CaAl₂S₄ (calcium aluminum sulfide) (Fd-3m, #227) by vdW-DF-cx => elastic modulus C44 31.44 GPa, polycrystalline Poisson's ratio ν (Hill average) 0.417
Au by DFT-PBE => elastic modulus C44 27.17 GPa, polycrystalline Poisson's ratio ν (Hill average) 0.436, longitudinal acoustic velocity (polycrystalline average) 3.024 km s⁻¹, polycrystalline transverse sound velocity 1.020 km s⁻¹, Debye temperature Θ_D from the average sound velocity 132.0 K [experiment: C44 = 42 GPa (fcc, 298 K), Poisson's ratio = 0.42 (fcc, as drawn), longitudinal speed of sound = 3.24 km/s (polycrystal, 295 K), transverse speed of sound = 1.225 km/s (cubic, 0 K), Debye temperature = 165 K (compiled low-temperature limit)]
WN (P63mc) by PET-MAD-S 1.6 (machine-learned potential) => elastic modulus C44 58.06 GPa, polycrystalline Poisson's ratio ν (Hill average) 0.357, longitudinal acoustic velocity (polycrystalline average) 5.173 km s⁻¹, polycrystalline transverse sound velocity 2.438 km s⁻¹, Debye temperature Θ_D from the average sound velocity 358.4 K
ScGa₂AlN₄ (scandium gallium aluminum nitride) (P-42m, #111) by SevenNet-l3i5 (machine-learned potential) => elastic modulus C44 99.93 GPa
C₂N₃Nb₅ (R-3m, #166) by PET-MAD-S 1.6 (machine-learned potential) => elastic modulus C44 137.1 GPa
wurtzite InN (P63mc) by DFT-r2SCAN => elastic modulus C44 50.99 GPa, polycrystalline Poisson's ratio ν (Hill average) 0.320, empirical Vickers hardness estimate 8.581 GPa, longitudinal acoustic velocity (polycrystalline average) 5.601 km s⁻¹, polycrystalline transverse sound velocity 2.883 km s⁻¹, Debye temperature Θ_D from the average sound velocity 384.3 K [experiment: Vickers hardness = 11.2 GPa, Debye temperature = 660 K (298 K); InN (P63mc): C44 = 55 GPa (film, grazing-incidence inelastic x-ray scattering)]
rocksalt AsIn (Fm-3m, #225) by DFT-PBEsol => elastic modulus C44 17.88 GPa, polycrystalline Poisson's ratio ν (Hill average) 0.320, longitudinal acoustic velocity (polycrystalline average) 4.009 km s⁻¹, polycrystalline transverse sound velocity 2.062 km s⁻¹, Debye temperature Θ_D from the average sound velocity 243.5 K [experiment: AsIn (F-43m): Poisson's ratio = 0.282 (isotropic average of measured elastic constants), longitudinal speed of sound = 4.28 km/s, transverse speed of sound = 2.35 km/s, Debye temperature = 250 K]
K₂N₂TeZn₃ (P6/mmm, #191) by MACE-MPA-0 (machine-learned potential) => elastic modulus C44 6.59 GPa
GaTe (gallium telluride) (P6₃mc, #186) by MACE-MPA-0+D3(BJ) (machine-learned potential) => elastic modulus C44 16.11 GPa
CrMoN2 (P-3m1) by PET-OMat-S (machine-learned potential) => elastic modulus C44 246.3 GPa
N-melilite La₂N₄O₃Si₃ by MACE-MPA-0 (machine-learned potential) => elastic modulus C44 70.74 GPa, polycrystalline Poisson's ratio ν (Hill average) 0.280, longitudinal acoustic velocity (polycrystalline average) 7.350 km s⁻¹, polycrystalline transverse sound velocity 4.061 km s⁻¹, Debye temperature Θ_D from the average sound velocity 571.7 K
ordered Sc₀.₇₅Al₀.₂₅N (P4/mmm, #123) by DFT-PBEsol => elastic modulus C44 178.8 GPa, polycrystalline Poisson's ratio ν (Hill average) 0.193, longitudinal acoustic velocity (polycrystalline average) 10.13 km s⁻¹, polycrystalline transverse sound velocity 6.248 km s⁻¹, Debye temperature Θ_D from the average sound velocity 934.5 K